tetragonal CdLiAgSiS4 (I-4) | HSE06 | lowest optical phonon at the zone centre (negative if imaginary): 51.65 cm⁻¹
zincblende BP (F-43m), under uniaxial strain of -2% in the [110] direction | r²SCAN (remark: without LO-TO splitting) | highest zone-center phonon: 842 cm⁻¹; vs lab value: unstrained BP (zinc blende, F-43m): highest zone-centre phonon 794 cm⁻¹ (300 K, Raman scattering)
Cu2ZnSiS2Te2 (C2), +1.5% biaxial strain in the (001) plane | r²SCAN | theoretical smallest direct gap: 1.045 eV
HgCd3SeTe3 (P3m1) | PBEsol | formation energy: -0.35 eV per atom
cubic InAuHf (F-43m) | r²SCAN | density: 12.29 g/cm³ | mean distance to the nearest neighbour: 2.781 Å | lattice constant a: 6.422 Å | mean distance from the Hf site to its 4 nearest neighbours: 2.781 Å
orthorhombic ordered Sc0.25Ga0.25Al0.5N (Pmm2), +3% biaxial strain parallel to (001) | HSE06 | theoretical band gap: 3.78 eV
tetragonal ordered Rb0.5K0.5HCl2 (I422) | PBEsol | shear modulus (Hill average): 7.51 GPa | Young's modulus (Hill average): 19.29 GPa | highest zone-centre vibration of the computed cell: 993.8 cm⁻¹ | energy of mixing from KHCl2 and RbHCl2 in the I4/mcm structure: 2.993 meV/atom | Poisson's ratio (Hill average): 0.284 | longitudinal speed of sound in a polycrystal: 3.305 km/s
Ti2VSi6 (C222) | PET-OMat-S (machine-learned potential) | shear modulus (Hill average): 111.5 GPa | Young's modulus (Hill average): 268.4 GPa | Poisson's ratio (Hill average): 0.203 | longitudinal speed of sound in a polycrystal: 8.390 km/s | transverse speed of sound in a polycrystal: 5.120 km/s | elastic Debye temperature: 704.0 K
NaMgZnBO3Br2 (R3) | LDA+U | volume: 19.7 Å³ per atom
SnGeO2 (P4mm), -4.5% biaxial strain in the (001) plane | LDA (remark: without LO-TO splitting) | highest zone-center phonon: 574 cm⁻¹
trigonal Zn2AgPd2Ca (P-3m1) | HSE03 | elastic constant C33: 67.38 GPa | elastic constant C44: 22.90 GPa | Poisson's ratio (Hill average): 0.337 | longitudinal speed of sound in a polycrystal: 3.680 km/s | transverse speed of sound in a polycrystal: 1.826 km/s | elastic Debye temperature: 230.2 K
orthorhombic K3F2Br (Immm), under uniaxial strain of +3% in the [100] direction | r²SCAN | energy relative to the unstrained cell: 1.471 meV/atom | uniaxial stress, positive in tension: 0.616 GPa
CuHg2GaS4 (I-4) | vdW-DF-cx | volume: 22.2 Å³ per atom
antiperovskite Ca3NBi (Pm-3m), at p = 1 GPa | PBEsol (remark: without LO-TO splitting) | highest zone-center phonon: 309 cm⁻¹
rhombohedral Al9LaSr2 (R-3m), using the Ca2LaAl9 cell parameters | HSE06 | density of states within about 0.4 eV of the Fermi level: 0.370 states/eV per atom
rhombohedral In6Si5 (R-3c) | PBEsol | volume: 23.5 Å³ per atom